crystal, space group, case, theory, remark, ionisation energy [eV], experimental value
chalcostibite copper antimony disulphide (1 0 0) surface, -, 12.0 Å thin film, HSE, -, 5.63, "CuSbS2 (Pnma): ionisation energy 4.98 eV (thermally treated, after in vacuo surface cleaning, residual Na and oxide, XPS)"
cadmoselite (cadmium(II) selenide), -, "(10-10) face, 14.9 Å thin film", PBE+D3(BJ), -, 5.73, "CdSe (wurtzite, P63mc): ionisation energy 6.62 eV (photothreshold)"
In2TeSe, No. 160, "two-dimensional (2D) nanosheet, 1L", r²SCAN, doubtful, 5.58, -
InScN2 (1 1 0) surface, No. 123, 9.2 Å thin film, GGA-PBE, -, 3.86, -
platinum disulphide, No. 164, "two-dimensional (2D) nanosheet, 2L", r²SCAN+rVV10, -, 5.77, -
chalcopyrite cadmium silicon diarsenide (1 1 0) surface, No. 122, 8.5 Å thin film, GGA-PBE, -, 5.08, -
protactinium diantimonide, -, "(100)-oriented slab, roughly 9 angstroms thick", r²SCAN, -, 4.43, -
cubic CsO4Cl (0 0 1) surface, -, 4.0 Å thin film, revTPSS, -, 6.87, -
Pb4S3Se (10-10) surface, No. 166, 6.1 Å thin film, GGA-PBE, -, 4.55, -
wurtzite CdTe, P63mc, "(11-20) surface, 7.0 Å film", HSE06@PBE, -, 5.93, CdTe (phase not stated): ionisation energy 5.78 eV (photothreshold)
ilmenite-type magnesium metasilicate (0001) surface, -, 9.1 Å thin film, GGA-PBE, -, 5.07, -
InS, P-6m2, "sheet, 1 layer", HSE06+D3(BJ), -, 6.95, -
Cd2SSe (11-20) surface, No. 156, 10.5 Å thin film, HSE, -, 6.46, -
rock-salt barium monosulfide (1 1 0) surface, No. 225, 15.7 Å thin film, PBE+D3(BJ), -, 3.79, "BaS (cubic, Fm-3m): ionisation energy 4.9 eV (298 K, photoelectric threshold)"
B2NAs (0 1 0) surface, No. 12, 5.3 Å thin film, r²SCAN, -, 5.46, -
GaCuSeTe (0 1 0) surface, No. 9, 8.2 Å thin film, GGA-PBE, -, 4.94, -
GaIn4PAs4 (1 0 0) surface, No. 119, 4.2 Å thin film, HSE, -, 5.49, -
WSeTe, No. 44, "two-dimensional (2D) nanosheet, 2L", LDA, -, 5.06, -
wurtzite zinc telluride (11-20) surface, -, 10.7 Å thin film, HSE06@PBE, -, 5.74, ZnTe (phase not stated): ionisation energy 5.76 eV (photothreshold)
BiSrBaCl (1 1 0) surface, No. 123, 13.2 Å thin film, r²SCAN, -, 3.35, -
α-stannous selenide, No. 62, "two-dimensional (2D) nanosheet, 2L", r²SCAN+rVV10, -, 4.55, "SnSe (orthorhombic (GeS-type, Pnma)): ionisation energy 4.92 eV ((100) face, XPS secondary cut-off)"
stannic sulfide (1 1 0) surface, No. 205, 4.5 Å thin film, GGA-PBE, -, 6.10, "SnS2 (P-3m1): ionisation energy 6.44 eV (single crystal, 300 K, slight surface contamination, possible band bending, XPS)"
Ga2CS, R3m, "(11-20) surface, 7.0 Å film", PBE+D3(BJ), -, 5.20, -
Bi2Te2Se, -, two-dimensional (2D) nanosheet, GGA-PBE, doubtful, 5.42, -
caesium magnesium chloride (10-10) surface, No. 194, 18.7 Å thin film, GGA-PBEsol, -, 6.22, -
aluminium nitride, -, two-dimensional (2D) nanosheet, optB88-vdW, -, 5.58, -
magnesium silicon nitride, -, "(110)-oriented slab, thickness ≈ 10 Å, indices referred to the ordered cell, Ge substituted for the outermost Mg", HSE06@PBE, -, 6.04, -
calcium fluoride hydride (1 1 0) surface, No. 216, 9.7 Å thin film, GGA-PBE, -, 4.82, -
ZnCdCl4, No. 12, "two-dimensional (2D) nanosheet, 1L", PBE+D3, -, 7.85, -
Al2PAs (11-20) surface, No. 160, 6.0 Å thin film, revPBE+D3(BJ), -, 5.32, -
Zn5Se4Te (11-20) surface, No. 160, 8.0 Å thin film, LDA, -, 5.68, -
monoclinic hafnium(IV) oxide (0 0 1) surface, No. 14, 13.1 Å thin film, LDA, -, 7.41, -